First-principles data

Q: What does PBE give for monoclinic Cd₆ZnSTe₆ (space group Cm) (under biaxial strain of +1% in the (100) plane, other dimensions fixed)?
A: The mean electron mass is 0.07 electron masses.

Q: What does HSE06 give for tetragonal stannic oxide (space group P4₂/mnm) (at the lattice parameters of RuO₂)?
A: The calculated band gap is 4.43 eV.
As measured, unstrained SnO2 (rutile, P42/mnm) has a band gap of 3.5 eV.

Task: estimate the SCAN result for rhombohedral TiGeO₄ (space group R-3m).
Answer: mean electron mass 3.33 electron masses

Task: estimate the PBEsol result for tetragonal NbNO₅ (space group P4/nmm).
Answer: volume 10.6 Å³ per atom

Task: estimate the LDA result for trigonal ordered Hf₁.₅Zr₀.₅NbN₃ (space group P3m1) (biaxial ε∥ = -2%, (0001) plane).
Answer: density of states within about 0.4 eV of the Fermi level 0.327 states/eV per atom

Q: What does PBEsol give for orthorhombic Hf₃WSi₈ (space group Amm2)?
A: The density of states within about 0.4 eV of the Fermi level is 0.406 states/eV per atom.

Task: estimate the PBEsol result for tetragonal ScAu₂ (space group I4/mmm).
Answer: energy of formation -0.85 eV per atom
As measured, it has a formation enthalpy of -250.2 kJ/mol (high-temperature direct synthesis calorimetry).

Q: What does PBE+D3(BJ) give for orthorhombic Ga₂AlN₃ (space group Cmc2₁)?
A: The calculated band gap is 2.66 eV.
Experiment gives Ga2AlN3 (alloy, P63mc) a band gap of 4.09 eV (film, photoluminescence peak).

Q: What does rSCAN give for trigonal WReSeTe₃ (space group P3m1)?
A: The calculated band gap is 0.00 eV.

Q: What does PBEsol give for hexagonal Pd₆GeSi₂ (space group P-62m)?
A: The volume is 14.2 Å³ per atom.

Q: What does PBE+U give for Li2Fe3AsO8 (space group R-3m)?
A: The volume is 10.8 Å³ per atom.

Task: estimate the PBEsol result for rhombohedral ordered In₀.₆Ga₀.₄P₀.₈As₀.₂ (space group R3m) (pressure: 8 GPa).
Answer: change in volume -8.927 %

Task: estimate the GFN1-xTB (tight binding) result for trigonal GeSi₂ (space group P-3m1) (under biaxial strain of -3.6% in the (0001) plane, other dimensions fixed).
Answer: energy relative to the unstrained cell 41.31 meV/atom and mean in-plane stress, positive in tension -8.850 GPa

Task: estimate the PBE0@PBE result for cubic LN.
Answer: calculated band gap 4.24 eV
In experiments on LiNbO3 (trigonal, R3c), the band gap is 4.2 eV (single crystal).

Task: estimate the PBEsol result for cristobalite-type BPO4 (space group I-4) (+1.5% biaxial strain in the (001) plane).
Answer: calculated smallest direct gap 7.423 eV

Task: estimate the PET-MAD-S 1.6 (machine-learned potential) result for hexagonal Ti₂Al₃C₄ (space group P6₃/mmc).
Answer: volume 10.8 Å³ per atom